First-principles data

crystal	space group	case	method	remark	result	experiment
antiperovskite La3InN	Pm-3m	-	r2SCAN	-	net spin moment 0.00 μB per atom	-
grossular (Ca$_3$Al$_2$Si$_3$O$_{12}$)	-	-	HSE06	-	volume per atom 10.4 Å³ per atom	volume 10.39 Å³/atom (293 K, diffraction)
Fe7Co	Im-3m	-	r2SCAN	-	proportion of the positive part of the thermal expansion coefficient α at 300 K cancelled by phonons with Grüneisen parameter γ < 0, from the r2SCAN functional 0.00 %; fully quasi-harmonic mean linear thermal expansivity at T = 300 K computed with r2SCAN 12.0 ×10⁻⁶ K⁻¹	-
tetragonal CaB$_2$C$_2$	I4/mcm	-	DD-r2SCANH	-	DD-r2SCANH minimum direct gap minus fundamental gap 0.50 eV	-
hexagonal YZnSn	P6$_3$/mmc	-	r2SCAN	-	volume per atom 23.1 Å³ per atom	-
cubic CsGaO$_2$ (100) surface	Fd$\bar{3}$m	-	r2SCAN	perhaps lowered by a distortion	surface formation energy 0.78 J/m²	-
SbSiTe3	R-3	-	r2SCAN+rVV10, Reuss's bound at 300 K	-	B$_R$ (300 K, r2SCAN) 19.2 GPa	-
KSbO3	R-3	-	HSE06+D3	-	net spin moment 0.00 μB per atom	-
tetragonal Mg$_2$SnGeAs$_4$	I$\bar{4}$	-	AMSET without the carriers' screening of phonons (r2SCAN's bands fitted to HSE06's, with spin-orbit coupling)	-	AMSET-predicted Seebeck coefficient α at 900 K for 10¹⁹ cm⁻³ electron doping -208 μV K⁻¹; intrinsic electron–polar-phonon scattering rate at 900 K 37.0 per ps; fraction of electron scattering due to polar phonons in the pure crystal at 900 K 89 %; AMSET n-type conductivity at 900 K for n = 10¹⁹ cm⁻³ 239 S/cm	-
tetragonal Y$_2$MnO$_4$(AsO$_4$)	I$\bar{4}$m2	-	Boltzmann equation in r2SCAN	-	off-diagonal share of κ$_{lat}$ at 300 K with the r2SCAN meta-GGA 3.63 %; average frequency-normalised phonon broadening at 300 K at the r2SCAN level 1.5 %	-
fcc cobalt	-	-	OFR2	-	largest local moment 1.77 Bohr magnetons; μ_0M_s 1.88 T; spin polarization ratio at the Fermi energy (absolute value) 73 %; ferromagnetic stabilization energy relative to the lowest competing magnetic order 205 meV per magnetic atom	saturation magnetisation 1.759 T (γ); Co (cubic close-packed (fcc), nanocrystalline, Fm-3m): ordered moment 1.8 μB (film, 21.6 nm, for Co, 300 K, SQUID magnetometry)
2H-tantalum ditelluride	-	-	rev-vdW-DF2	-	formation energy -0.31 eV per atom	-
orthorhombic Fe$_2$CoAl	Pmmm	double counting: fixed, bands: r2scan, kelvin: 600	r2SCAN+DMFT at 600 K with a fixed double counting	-	relative change in resistivity for a tenfold reduction in the assumed scattering rate 15 %; S²σ (paramagnetic, DMFT, T = 600 K) 0.0 μW/(cm K²); paramagnetic-state electron thermal conductivity at 600 K from dynamical mean-field theory 11.5 W m⁻¹ K⁻¹	-
Y3Se4	R3m	-	r2SCAN	-	second-largest principal plasma energy ħω_p as a fraction of the largest 1; planar-surface α$_s$ 72 %; −ε′/ε″ (1550 nm) 0.00; 1550 nm reflectivity 63 %; difference in %R between polarizations (λ = 1550 nm) 43 points	-
PbVO3	P4mm	-	r2SCAN+U	-	calculated direct band gap 1.86 eV	-
tetragonal Hg$_2$GeS$_4$	I$\bar{4}$2m	-	HSE06	-	formation energy -0.32 eV per atom	-
TaFePt6	P4/mmm	-	PBEsol	-	phonon-limited electrical resistivity at 300 K in the lowest-resistivity direction 19.06 μΩ cm; mean spin polarization of the phonon-limited electrical conductivity 31 %; abs(mean current spin polarization), e–ph scattering only 31 %; highest spin polarisation of the phonon-limited conductivity along any direction 47 %	-
tetragonal Hf$_4$MoIr$_3$ (101) surface	I4/mmm	-	r2SCAN	-	surface formation energy 2.42 J/m²	-
monoclinic double perovskite strontium yttrium niobate (111) surface	-	-	r2SCAN+rVV10	-	VBM depth below vacuum 5.84 eV	-
orthorhombic LaTaON$_2$ (lanthanum tantalum oxynitride)	Fmmm	-	r2SCANh	-	formation energy -2.22 eV per atom	-
orthorhombic Cu$_2$CdSiTe$_4$	Pmn2$_1$	-	r2SCAN+rVV10	-	net spin moment 0.00 μB per atom	-
orthorhombic Cu$_2$MgSiSe$_4$	Pmn2$_1$	-	an optimally tuned hybrid (PBE-based, with a spin-orbit correction)	-	offset of the lowest direct gap above the band gap, calculated with the optimally tuned hybrid 0.00 eV	-
tetragonal TbAgSb$_2$	P4/nmm	-	r2SCAN	4f moments left out	net spin moment 0.00 μB per atom	-
orthorhombic PdSnSe$_2$	Pmn2$_1$	-	the bands' velocities (r2SCAN, with PBEsol's spin-orbit correction)	-	plasma frequency (r2SCAN, with any SOC correction) 2.30 eV	-